Simulation summary

[PET-OMat-S (machine-learned potential)] WMoCu5Ir in Amm2: V/N = 13 Å3/atom
[r2SCAN] RbN2 in I4/mmm, +1.5% biaxial strain in the (100) plane: V/N = 22 Å3/atom
[PBE+D3(BJ)] TiSn3S2Se6 in P3m1, at 1.5 GPa: V/N = 23 Å3/atom
[SevenNet-0 (machine-learned potential)] dwornikite (H2NiSO5): V/N = 10 Å3/atom; vs measured: volume 9.49 Å³/atom (113 K, diffraction)
[PBE] V3C2F in P-4m2: V/N = 10 Å3/atom
[r2SCAN] Cd3Cu4O7 in Imm2: V/N = 12 Å3/atom
[PBEsol] bismuth monoselenide (BiSe) in Fm-3m, at 2 GPa: V/N = 28 Å3/atom; vs measured: BiSe (Fm-3m) at ambient pressure: volume 26.87 Å³/atom (diffraction)
[PET-OMat-S (machine-learned potential)] rock-salt BaTe in Fm-3m, -2.4% uniaxial strain along [001]: V/N = 44 Å3/atom; vs measured: unstrained BaTe (Fm-3m): volume 42.62 Å³/atom (diffraction)
[PBE] cubic BTO in Pm-3m, +2% uniaxial strain along [001]: V/N = 13 Å3/atom; vs measured: unstrained BaTiO3 (Pm-3m): volume 12.89 Å³/atom (diffraction)
[MACE-MPA-0 (machine-learned potential)] Cu2SnSiO6 in R3: V/N = 11 Å3/atom
[r2SCAN] Cd2HgF6 in P-3m1: V/N = 14 Å3/atom
[PBE] Sb2TiAlO6 in Pmm2, at 7.5 GPa: V/N = 12 Å3/atom
[r2SCAN] STO (SrTiO3) in P63/mmc: V/N = 12 Å3/atom; vs measured: SrTiO3 (Pm-3m): volume 11.85 Å³/atom (diffraction)
[SevenNet-0 (machine-learned potential)] MnFeNi6 in P4/mmm: V/N = 11 Å3/atom
[PBE] InGaAlSb3 in Imm2, -2% biaxial strain in the (100) plane: V/N = 31 Å3/atom
[PBE] Hf3Zr2N5 in Immm, -1% biaxial strain in the (100) plane: V/N = 12 Å3/atom
[PBEsol] Cs3BrI2 in P4/mmm, +1.5% biaxial strain in the (001) plane: V/N = 44 Å3/atom
[PBE+D3(BJ)] Mo3ReS8 in P-6m2, +1% biaxial strain in the (0001) plane: V/N = 17 Å3/atom
[MACE-MPA-0 (machine-learned potential)] EuZnGe in Immm: V/N = 23 Å3/atom
[PBE] Pb2B2O5 in P-1: V/N = 15 Å3/atom
[PBE] Li8VO6 in R-3, -2% biaxial strain in the (0001) plane: V/N = 8 Å3/atom
[PBEsol+D3(BJ)] CdMgSe2 in P3m1: V/N = 26 Å3/atom
[PET-OMAD-S (machine-learned potential)] YGaAlN3 in P21, +1.6% uniaxial strain along [010]: V/N = 13 Å3/atom
[PBE] MnS in Cmc21, -1.5% uniaxial strain along [100]: V/N = 21 Å3/atom; vs measured: unstrained MnS (F-43m): volume 21.95 Å³/atom (diffraction)